Simulation summary

## MgCo2O3 (space group Cmc21)
r²SCAN results
hole mass (harmonic mean over directions): 1.754 m_e
largest spin moment on one atom: 2.630 μB

## InTe (space group R3m)
HSE06@PBE results
calculated band gap: 0.70 eV
lab value: InTe (I4/mcm): band gap 0.22 eV (polycrystal, optical absorption)

## LaB6 (space group Pm-3m), at 2.5 GPa
SCAN results
density of states within about 0.2 eV of the Fermi level: 0.119 states/eV per atom

## PbHfO₃ (space group I4/m)
PBEsol results
volume: 16.6 Å³/atom
lab value: PbHfO3 (Pbam): volume 14.12 Å³/atom (diffraction)

## Ti₃VSi₈ (space group Amm2), (001)-plane biaxial strain: -2.4%
PET-OMat-S (machine-learned potential) results
energy relative to the unstrained cell: 17.40 meV/atom
mean in-plane stress, positive in tension: -8.672 GPa

## CV2 (space group P-3m1), +1.5% biaxial strain in the (0001) plane
MACE-MPA-0 (machine-learned potential) results
remark: without LO-TO splitting
highest zone-center phonon frequency: 545 cm-1

## BaB₂MnO₆ (space group R3̄c)
r²SCAN results
calculated gap between filled and empty bands at the mesh's k-points, which can be wider than the band gap (0 if under 0.1 eV): 2.09 eV

## Ba₂SnTe₄ (space group I4/mmm)
MACE-MPA-0 (machine-learned potential) results
formation energy: -0.93 eV/atom

## NaCl-type SrSe
rSCAN results
volume: 30.8 Å³/atom
lab value: volume 30.23 Å³/atom (diffraction)

## CdHg3Br8 (space group P-42m), +2% biaxial strain in the (001) plane
SCAN results
calculated smallest direct gap: 1.704 eV

## HfTi₆C₇ (space group R3̄m)
PBE results
formation energy: -0.88 eV/atom

## VNb₂TaO₈ (space group P2/m), uniaxial [100] strain of +1%
MACE-MPA-0 (machine-learned potential) results
energy relative to the unstrained cell: 0.373 meV/atom
uniaxial stress, positive in tension: 1.000 GPa

## ordered GaTe₀.₂₅Se₀.₅S₀.₂₅ (space group R3m)
PET-MAD-S 1.6+D3(BJ) (machine-learned potential) results
lowest optical phonon at the zone centre (negative if imaginary): 19.11 cm⁻¹

## LaTiRu2O6 (space group R3)
MACE-MPA-0 (machine-learned potential) results
elastic constant C44: 37.33 GPa
Poisson's ratio (Hill average): 0.407
longitudinal speed of sound in a polycrystal: 5.743 km/s
transverse speed of sound in a polycrystal: 2.276 km/s
elastic Debye temperature: 334.6 K

## Cd₂ZnTe₃ (space group Cm), Cm-type ordering
PET-MAD-S 1.6+D3(BJ) (machine-learned potential) results
transverse speed of sound in a polycrystal: 1.663 km/s
elastic Debye temperature: 174.6 K

## ZrGeSi₂O₈ (space group P3), at a pressure of 8 GPa
GLLB-SC results
calculated band gap: 8.50 eV

## cubic SrTiO₃
LDA results
formation energy: -3.59 eV/atom
lab value: formation enthalpy -1653 kJ/mol (perovskite, galvanic cell measurements)

## BaSrHgP₂ (space group P3m1)
PET-OMAD-S (machine-learned potential) results
remark: without LO-TO splitting
highest zone-center phonon frequency: 238 cm-1

## Co₄NiGe (space group P6̄m2)
r²SCAN results
net magnetic moment: 1.16 μB/atom

## BaAlSi (space group P6̄m2)
AM05 results
density of states within about 0.2 eV of the Fermi level: 0.571 states/eV per atom
mean Fermi velocity: 4.230 10⁵ m/s

## InGa₂Al₃N₆ (space group Cm), under biaxial strain of +2.4% in the (010) plane, other dimensions fixed
HSE06@PBE results
calculated smallest direct gap: 2.728 eV

## C36 TiCo₂ (space group P6₃/mmc), uniaxial [0001] strain of +1%
PBEsol results
mean transverse strain: -0.252 %

## BaPI (space group Cc)
PET-OMat-S (machine-learned potential) results
shear modulus (Hill average): 9.09 GPa
Young's modulus (Hill average): 24.41 GPa

## PtAu (space group P6̄m2), (0001)-plane biaxial strain: +1.5%
r²SCAN results
mean Fermi velocity: 7.405 10⁵ m/s
mean in-plane stress, positive in tension: 4.357 GPa